MgHgSeS (space group P3m1) | HSE06 | calculated VBM–CBM gap 1.28 eV
Ag4SiO4 (silver orthosilicate) (space group P4_2/n, no. 86) | r2SCAN | calculated VBM–CBM gap 0.97 eV
CdIn4Sb4Se (space group R3m, no. 160) | r2SCAN | calculated VBM–CBM gap 0.00 eV
AuO3Se (space group P-1, no. 2) | HSE06 | calculated VBM–CBM gap 2.35 eV
S3Se3Zr2 (space group Pm, no. 6) | optB86b-vdW | calculated VBM–CBM gap 0.41 eV
Fe11O24Ti5 (space group P1, no. 1) | HSE06 | calculated VBM–CBM gap 1.57 eV
Bi8Ge7TcTe20 (space group P1, no. 1) | HSE06 | calculated VBM–CBM gap 0.72 eV
La3Nb8O24 (space group C2/m, no. 12) | r2SCAN | calculated VBM–CBM gap 0.00 eV
Hf2OsRe (space group Fm-3m, no. 225) | r2SCAN | calculated VBM–CBM gap 0.00 eV
Ag3SnAs7 (space group P21/m) | HSE06 | calculated VBM–CBM gap 0.50 eV
Nb4PdRh2Se12 (space group C2/m, no. 12) | r2SCAN+rVV10 | calculated VBM–CBM gap 0.00 eV
AcCl4La3O4 (space group Pmm2, no. 25) | r2SCAN+rVV10 | calculated VBM–CBM gap 4.51 eV
Ca7Ge16O40Sn (space group Cm, no. 8), start: r²SCAN | GW (G0W0 from r2SCAN) | calculated VBM–CBM gap 3.24 eV
LiGeSbSe3 (space group P3m1) | DD-RSH-CAM with spin-orbit coupling | calculated VBM–CBM gap 0.76 eV
CrC (chromium monocarbide) (space group Fm-3m, no. 225), spin-restricted | r2SCAN | calculated VBM–CBM gap 0.00 eV
In2P2Sr (space group P6_3/mmc, no. 194) | HSE06 | calculated VBM–CBM gap 0.94 eV
BaS4Sn3 (space group Pm, no. 6) | HSE06+D3 | calculated VBM–CBM gap 1.13 eV
IrSiTe (space group Pbca) | r2SCAN | calculated VBM–CBM gap 0.60 eV
BaPtZn (space group P6_3/mmc, no. 194) | r2SCAN | calculated VBM–CBM gap 0.00 eV
CuKTe2 (space group P4/nmm, no. 129) | HSE06 | calculated VBM–CBM gap 0.00 eV
CuInSnS4 (space group Imma) | HSE06 | calculated VBM–CBM gap 1.31 eV [expt.: CuInSnS4 (alloy, Fd-3m): band gap = 1.52 eV (UV-vis-NIR spectroscopy)]
K4O12Zr5 (space group P-3m1, no. 164) | r2SCAN | calculated VBM–CBM gap 3.68 eV
Na2SiN2 (space group Ibam) | HSE06 | calculated VBM–CBM gap 3.61 eV
AuCuS4SnZn (space group I-4, no. 82) | r2SCAN+rVV10 | calculated VBM–CBM gap 0.19 eV
Ca6Li2Tl (space group Fmmm, no. 69) | r2SCAN | calculated VBM–CBM gap 0.00 eV
Ga5MnV (space group Cmmm, no. 65) | r2SCAN | calculated VBM–CBM gap 0.00 eV
CuIn2PSe2 (space group I-4m2, no. 119) | HSE06+D3 | calculated VBM–CBM gap 0.96 eV
Ag16Al15BiS24Se8 (space group P1, no. 1) | HSE06 | calculated VBM–CBM gap 2.46 eV
Zn3WN4 (space group Pmn21) | r2SCAN | calculated VBM–CBM gap 2.99 eV [expt.: band gap = 4.0 eV (powder, diffuse reflectance)]
CaMgGeO4 (space group Pnma) | HSE06 | calculated VBM–CBM gap 5.60 eV
MoPd16Si15 (space group Cm, no. 8) | r2SCAN | calculated VBM–CBM gap 0.00 eV
Ag18Al9In8O36Sc (space group P-3m1, no. 164) | r2SCANh | calculated VBM–CBM gap 2.10 eV